Calculated properties

r2SCAN+rVV10 gives Fr5CuSb2 (francium copper antimonide) (R-3m) a first-neighbor distance r(Cu–Sb) of 2.49 Å, a first-neighbor distance r(Fr–Cu) of 3.84 Å, a first-neighbor distance r(Fr–Sb) of 3.89 Å and a distance between nearest francium atoms of 4.04 Å.
HSE06 gives La2ZnMnO6 (P21/c) a highest Mn on-site moment magnitude within atom-centered spheres of 2.63 μB.
r²SCAN predicts that La3Mg7Ag2 intermetallic (R-3m) has a width of the hyperbolic frequency range of 0.00 eV and an average interband ε₂ between 800 and 2500 nm of 47.
HSE06 predicts that TlCd2NpO6 (thallium cadmium neptunium oxide) (R3) has a calculated smallest valence-to-conduction band separation at the same k-point of 2.00 eV, a calculated band gap including spin-orbit coupling of 1.73 eV and a calculated lowest direct energy gap with spin–orbit effects of 1.77 eV.
r2SCAN+U predicts that Cl4 Cs2 F2 Pu1 (C2/m) has a magnetic moment at the Pu site of 3.47 μB.
HSE06 gives Al4 O9 Sb2 (Pbam) a calculated band gap of 4.1 eV.
r²SCAN gives Sc2Mn3Fe intermetallic (Cmcm) a number of 3d electrons per scandium atom in filled states of 2.0, an occupied Sc 3d band centre relative to EF of -1.44 eV, a number of 3d electrons per manganese atom in filled states of 5.7, an occupied Mn 3d band centre relative to EF of -2.73 eV, a number of 3d electrons per iron atom in filled states of 6.8 and an occupied Fe 3d band centre relative to EF of -2.27 eV.
r2SCAN+rVV10 predicts that C2H9GeNO (Pnma) has a formation energy from the elements of -0.1 eV/atom.
HSE06 gives CeCrS3 (cerium chromium sulfide) (Pnma) a calculated band gap of 1.0 eV.
r²SCAN predicts that Ba3Cu2O6 (barium copper oxide) (I4/mmm) has a shear modulus μ of 48.9 GPa, a modulus of elasticity in tension of 126 GPa, a Poisson coefficient of 0.29, a calculated density of 6.29 g cm⁻³, a bulk modulus of elasticity of 99.5 GPa and a universal anisotropy index (5G_V/GR + KV/KR − 6) of 0.51.
r²SCAN predicts that MgNi3Ge2 (P63/mmc) has an unscreened plasma energy of the conduction electrons of 5.45 eV, a minimum principal-axis bare plasma energy ħω_p,min of 4.12 eV, a lowest bulk plasmon energy of 17.61 eV, a quasi-static Q_LSPR (−ε1/ε2) at 633 nm of 0.22, a solar absorptivity of the opaque material of 39 % and a daylight transmission at 10 nm thickness of 30 %.
r²SCAN predicts that Cs3Tl(SeO3)2 (P-3m1) has an effective mass of electrons of 0.73 mₑ.
r2SCAN+rVV10 predicts that TlCuCdS2 (thallium copper cadmium sulfide) (P2/c) has an E(VB) − E(VB−1) of 0.40 eV.
r2SCAN+rVV10 shifted to the HSE06 gap gives NaBr7 (sodium bromide) (P-1) a refractive index n (λ → ∞) of 2.32, an electronic contribution to the dielectric constant of 5.39, an index of refraction n for 589 nm light of 2.59, a long-wavelength birefringence of 1.114, a birefringence value (Δn) at λ = 589 nm of 1.496 and a photon energy hν at the 1 per micron onset of direct absorption of 2.87 eV.
HSE06 predicts that C12H14Cl2N2Sn (P21/c) has a calculated band gap of 3.6 eV.
r²SCAN predicts that La2Rh4GaP3 (lanthanum rhodium gallium phosphide) (P-4m2) has a Drude plasma frequency of 3.33 eV, an RMS Fermi velocity of 3.29 ×10⁵ m/s, a resistivity–mean free path product (ρλ) of 16.1 ×10⁻¹⁶ Ω m², a smallest principal plasma frequency of 1.87 eV, a largest principal value of ωp of 3.85 eV and a ρλ product along the best axis of 12.1 ×10⁻¹⁶ Ω m².
r²SCAN gives RbBaGaF6 (rubidium barium gallium fluoride) (P-31c) a number of 4p electrons per gallium atom in filled states of 0.6, an occupied Ga 4p band centre relative to the VBM of -2.56 eV, a number of 2p electrons per fluorine atom in filled states of 5.7 and an occupied F 2p band centre relative to the VBM of -1.13 eV.
HSE06 gives Mg1 O10 P2 Ti2 (P21/c) a calculated smallest valence-to-conduction band separation at the same k-point of 5.18 eV and a calculated band gap including spin-orbit coupling of 5.07 eV. As measured, Mg1 O10 P2 Ti2 (P21/c) has a band gap of 3.37 eV (powder, diffuse reflectance).
r2SCAN+rVV10 predicts that La3YBi4 intermetallic (Cmmm) has an imaginary part of the interband dielectric function at 0.5 eV of 2.2, an imaginary part of the interband dielectric function at 0.75 eV of 9.6, an imaginary part of the interband dielectric function at 1 eV of 12, an imaginary part of the interband dielectric function at 1.25 eV of 14, an imaginary part of the interband dielectric function at 1.5 eV of 12 and an imaginary part of the interband dielectric function at 2 eV of 11.
r²SCAN gives MnPt6Sb (manganese platinum antimonide) (P4/mmm) a formation energy from the elements of -0.4 eV/atom.
r²SCAN gives Sr2MgGa2 intermetallic (C2/m) a small-sphere absorption in water over the 400–700 nm range of 20 μm²/μm³ and a small-sphere absorption in water over the 700–1350 nm range of 6.9 μm²/μm³.
r2SCAN+rVV10 predicts that Bi2 Pb1 S2 Se2 (R-3m) has an energy above hull (E_hull) of 1 meV atom⁻¹, a crystal binding energy relative to isolated atoms of 3.33 eV/atom, a calculated density of 7.31 g cm⁻³ and a ΔHf (incl. SOC) of -0.400 eV/atom.
r2SCAN+rVV10 shifted to the HSE06 gap predicts that C6H16AuBF4N4 (C2/c) has a photon energy hν at the 1 per micron onset of direct absorption of 2.87 eV, a calculated absorption edge offset above Eg of 0.00 eV, a photon energy hν at the 10 per micron onset of direct absorption of 2.87 eV, an α at 589 nm (direct transitions only) of 0.00 per μm and an ideal solar cell efficiency for a 0.5 μm thick absorber with direct absorption only of 6.1 %.
r²SCAN predicts that Cr3FeP4 (chromium iron phosphide) (Pm) has an elastic stiffness C46 of -10.7 GPa.
r²SCAN predicts that Cu6SnGe (Pmm2) has a DOS at the Fermi level of 0.25 per eV per atom.
r2SCAN+SOC predicts that C16H14Br2N2O2 (P21/c) has a SOC-induced valence-band spin splitting of 0.00 meV, a coefficient α of the SOC-induced valence-band spin splitting of 0.00 eV Å, a spin splitting of the conduction band of 0.00 meV and a SOC-induced spin-splitting parameter α (conduction band) of 0.00 eV Å.
r²SCAN gives K3Mn4F12 (Im-3m) an avg. spin mag. moment per Mn (own + induced) of 4.74 μB.
r2SCAN+U+rVV10 gives In2TiF8 (indium titanium fluoride) (C2/m) a modulus of the titanium nuclear quadrupole coupling e²Qq/h of 31.5 MHz and a Ti NQR frequency ν_NQR (highest line) of 6.75 MHz.
r²SCAN predicts that As2 Sc6 Se3 Si1 (C2/m) has an average interband ε₂ between 800 and 2500 nm of 3.6.
r2SCAN+U gives BaLa4Cr4TiO15 (C2/c) a ΔE to next VB (same spin) of 0.00 eV.
r²SCAN gives Mg2Pd8Ga intermetallic (C2/m) an unscreened plasma energy of the conduction electrons of 4.26 eV, a minimum principal-axis bare plasma energy ħω_p,min of 3.35 eV, a quasi-static Q_LSPR (−ε1/ε2) at 633 nm of 0.40, a solar absorptivity of the opaque material of 36 %, a daylight transmission at 10 nm thickness of 26 % and a width of the hyperbolic frequency range of 0.00 eV.
r²SCAN predicts that Nb2FeIr5 intermetallic (Amm2) has an electric field gradient (EFG) Vzz at iron nuclei of -5.52 ×10²¹ V/m² and a η of the EFG at Fe of 0.47.